Benchmark for La3Pd4Si4 (Immm)

Debye temperature: calculated: r²SCAN 286 K | lab: 280 K (polycrystal, calorimetric, normal-state heat capacity)
Band gap: calculated: TM 0.00 eV; GGA-PBEsol 0.00 eV; r²SCAN 0.00 eV; r2SCAN+SOC 0.00 eV; HSE 0.00 eV; optB88-vdW 0.00 eV | lab: 0 eV (a metal, no gap)
Electron-phonon coupling: calculated: r²SCAN 0.73 | lab: 0.52 (polycrystal, by McMillan's formula, McMillan formula with mu* = 0.13)
Superconducting temperature: calculated: r2SCAN, by McMillan's formula 4.5 K; r²SCAN 4.1 K; r2SCAN, by Allen and Dynes formula 4.7 K | lab: 2.15 K